First-principles data

compound & symmetry & system & experiment & functional & remark & result \\
\hline
Pb2 S3 Tl2 & C2/m & +2% biaxial strain in the (001) plane & - & r2SCAN+rVV10 & - & lowest zone-center optical phonon frequency (negative if imaginary) 31.63 1/cm \\
Al1 Ba1 Ga1 Po4 & I222 & - & - & r2SCAN+rVV10 & - & formation energy per atom -0.73 eV/atom \\
Cu1 Ga2 Mg6 & P-62m & - & - & MS-B86bl & - & average DOS within approximately ±0.2 eV of the Fermi level 0.386 states/eV per atom \\
3R-tungsten diselenide & - & - & WSe2 (P63/mmc): volume 20.26 Å³/atom (diffraction) & PET-OMat-S+D3(BJ) (machine-learned potential) & - & average volume per atom 20.0 Å^3/atom \\
LaSnC & P4/nmm & - & - & MACE-MPA-0 (machine-learned potential) & - & lowest zone-center optical phonon frequency (negative if imaginary) -221.2 1/cm \\
Sr2WCO6 & P-1 & - & - & r2SCAN & - & lowest zone-center optical phonon frequency (negative if imaginary) -617.6 1/cm \\
Al4 As1 N2 P1 & R3m & - & - & PBEsol & - & average DOS within approximately ±0.2 eV of the Fermi level 0.123 states/eV per atom \\
chalcopyrite CuInS2 & I-42d & - & a = 5.528, c = 11.08 Å (chalcopyrite, 298 K), density 4.75 g/cm³ (chalcopyrite) & PBEsol & - & unit-cell parameter a 5.484 Å; length of lattice vector c 11.05 Å; ρ 4.845 g/cm³; average distance from each atom to its closest neighbor 2.334 Å; average distance between Cu and its 4 nearest neighbours 2.284 Å \\
Al4 P1 Sb3 & P-43m & - & - & r2SCAN & - & average volume per atom 27.0 Å^3/atom \\
Ni1 Pt1 Sb2 & P-3m1 & - & - & SevenNet-0 (machine-learned potential) & without LO-TO splitting & highest-frequency Γ mode without LO–TO splitting 179 1/cm \\
P1 Sb3 Ti4 & Cmmm & - & - & r2SCAN & - & lowest zone-center optical phonon frequency (negative if imaginary) 49.97 1/cm \\
Cu2 Hg2 In2 S5 Te1 & P1 & - & - & MACE-MPA-0 (machine-learned potential) & - & average volume per atom 25.1 Å^3/atom \\
Cd1 K1 Li1 O2 & P3m1 & - & - & TM & - & average volume per atom 14.5 Å^3/atom \\
As2 Ba2 Mn1 O2 Zn2 & I4/mmm & -0.5% biaxial strain in the (001) plane & - & PET-OMat-S (machine-learned potential) & without LO-TO splitting & highest-frequency Γ mode without LO–TO splitting 422 1/cm \\
hexagonal lithium peroxide & - & +4.5% shear strain between [0001] and [11-20] & - & r2SCAN+D3(BJ)-ATM & - & strain energy per atom 2.211 meV/atom; stress in shear 2.009 GPa \\
Ge1 Si3 & R-3m & - & - & PBEsol & - & average volume per atom 20.6 Å^3/atom \\